Simulation summary

Task: estimate the r²SCAN+D3(BJ)-ATM result for N substituting for S (site 2 of 3) in Zr2TiS6 (P-3m1) (1 in 24).
Answer: calculated max. energy gap near EF 0.388 eV and calculated energy gap between occupied and unoccupied states 0.000 eV

Q: What does r²SCAN+D3(BJ) give for a H substitutional on O (site 3 of 3) in β-selenium dioxide (Pmc2₁) (substitution level 1/16)?
A: The calculated max. energy gap near EF is 1.443 eV and the calculated energy gap between occupied and unoccupied states is 0.718 eV.

Q: What does DD-r²SCANH give for a Pb substitutional on Na (site 2 of 2) in tetragonal Na₂CdTiO₄ (I-4) (with 25% lead)?
A: The calculated max. energy gap near EF is 2.744 eV, the calculated energy gap between occupied and unoccupied states is 1.526 eV, the net spin magnetisation per cell is 1 μB and the highest spin moment of any atom is 0.151 μB.

Task: estimate the HISS result for monoclinic Fr₂Na₃Br₅ (C2/m).
Answer: calculated max. energy gap near EF 5.395 eV and calculated energy gap between occupied and unoccupied states 5.395 eV

Q: What does HSE06 hybrid DFT give for a Se substitutional on Cl (3-fold site) in rhombohedral Na₂Mn₃Cl₈ (R-3m) (substitution level 1/16)?
A: The calculated max. energy gap near EF is 2.965 eV, the calculated energy gap between occupied and unoccupied states is 0.000 eV, the net spin magnetisation per cell is 29 μB and the highest spin moment of any atom is 4.578 μB.

Q: What does DFT (PBEsol) give for hexagonal lanthanum fluorosulfide (LaSF) (P6₃/mmc)?
A: The calculated max. energy gap near EF is 1.754 eV and the calculated energy gap between occupied and unoccupied states is 1.754 eV.
Experimentally, LaSF (P4/nmm) has a band gap of 2.71 eV (powder, diffuse reflectance).

Task: estimate the HSE06 hybrid DFT result for a neutral Pb vacancy (next to 3 S and 2 Te) in monoclinic Pb₆S₄SeTe (Cm) (36-atom supercell).
Answer: calculated max. energy gap near EF 1.321 eV and calculated energy gap between occupied and unoccupied states 1.321 eV

Task: estimate the HSE06 hybrid DFT result for åkermanite-type Sr₂CuSi₂O₇ (remark: doubtful).
Answer: calculated max. energy gap near EF 3.704 eV

Q: What does r²SCAN0 give for an Al substitutional on Sc (site 3 of 3) in monoclinic Sc₅InN₆ (P2/m) (substitution level 1/10)?
A: The calculated max. energy gap near EF is 2.838 eV and the calculated energy gap between occupied and unoccupied states is 2.838 eV.

Q: What does HSE06 hybrid DFT give for a Na substitutional on Ba in Ruddlesden-Popper barium orthostannate (I4/mmm) (substitution level 1/10)?
A: The calculated max. energy gap near EF is 4.057 eV, the calculated energy gap between occupied and unoccupied states is 0.000 eV, the net spin magnetisation per cell is 1 μB and the highest spin moment of any atom is 0.127 μB.

Q: What does HSE06 hybrid DFT give for a Cd substitutional on Zn in tetragonal Tl₂ZnSnSe₄ (I-42m) (substitution level 1/4)?
A: The calculated max. energy gap near EF is 1.139 eV and the calculated energy gap between occupied and unoccupied states is 1.139 eV.

Task: estimate the r²SCAN50 result for monoclinic Ga₆Al₉AsP₁₁Sb₃ (C2).
Answer: calculated max. energy gap near EF 3.393 eV and calculated energy gap between occupied and unoccupied states 3.393 eV